Simulation summary

Crystal, Space group, Method, Average volume per atom [Å³/atom], measured
Ge1 Nb1 Rh1, #216, LDA, 16.8, -
N1 Ta1, #63, GGA-PBEsol, 10.6, N1 Ta1 (P6/mmm): volume = 11.31 Å³/atom (diffraction)